Co$_{2}$GaV (P4/mmm) was studied in LAK, where its net magnetic moment μ equals 0.5 μ_B/atom. Experimentally, Co2GaV (Fm-3m) has a net moment of 0.5 μB/atom (at 2 K, by magnetometry, on a single crystal).

RhPtMo$_{2}$ (Pmm2) was studied in DFT (PBEsol) (remark: without LO-TO splitting), where its highest optical phonon frequency at Γ equals 230 cm⁻¹.

Ru$_{2}$Mo$_{3}$Cr (R-3m) ((11-20)-plane biaxial strain: +2.4%, cell clamped out of plane) was studied in MACE-MPA-0 (machine-learned potential), where its minimum optical phonon frequency ω$_{min}$ at the Γ point (imaginary modes negative) equals 52.50 cm⁻¹.

Within HSE06 hybrid DFT, Y3AsS2 (P-3m1) (on the lattice of Sc3AsS2) is found to have a DOS within ~0.2 eV of E$_{F}$ of 0.261 states/eV per atom.

Within r2SCAN meta-GGA, Ru$_{3}$W (I4/mmm) is found to have an ab-plane ρ × λ of 6.305 10⁻¹⁶ Ω m² and a bulk resistivity × MFP, c direction of 6.214 10⁻¹⁶ Ω m².

Within DFT (PBEsol), CuPt$_{2}$Mo (Pmmm) (remark: without LO-TO splitting) is found to have a highest optical phonon frequency at Γ of 223 cm⁻¹.

PbZn3S2Se2 (Cmm2) was studied in DFT-LDA, where its mean atomic volume equals 22 Å³/atom.

Within PET-OMat-S (machine-learned potential), Ni$_{4}$Ir (I4/m) is found to have a single-crystal elastic constant C44 of 136.8 GPa, a VRH Poisson's ratio of 0.306, a polycrystalline longitudinal elastic wave velocity v$_{l}$ of 5.362 km/s, a transverse sound velocity v$_{t}$ of the polycrystalline aggregate of 2.832 km/s and a Θ$_{D}$ (elastic) of 416.6 K.

Within DFT (PBEsol), AlInSbBi (Pmm2) (-1.6% biaxial strain in the (010) plane) is found to have a mean atomic volume of 33 Å³/atom.

Within r2SCAN meta-GGA, AuCNS (R3m) is found to have a hole effective mass (harmonic mean over directions) of 0.611 m_e.

Within SOGGA, SnLiAs (R-3m) ((10-10) biaxial strain, ε = -2%) (remark: without LO-TO splitting) is found to have a highest optical phonon frequency at Γ of 354 cm⁻¹.

Within DFT (PBEsol), NaAgTe (Cmme) is found to have an average high-frequency dielectric constant of 6.419 and a mean long-wavelength refractive index of 2.534.

AlGa$_{2}$Sb$_{3}$ (I-4m2) (+1.2% strain applied along the [100] axis) was studied in HSE06 hybrid DFT, where its calculated minimum direct energy gap equals 0.983 eV.

Within CHGNet 0.3.0 (machine-learned potential), In$_{3}$AuBa$_{2}$ (Cm) ((001) biaxial strain, ε = +3%) is found to have a minimum optical phonon frequency ω$_{min}$ at the Γ point (imaginary modes negative) of 24.12 cm⁻¹.

Pt2ZnCu5 (I4/mmm) was studied in r2SCAN+SOC, where its mean atomic volume equals 13 Å³/atom.

Within rSCAN, W$_{2}$VNb (F-43m) is found to have a mean atomic volume of 16 Å³/atom.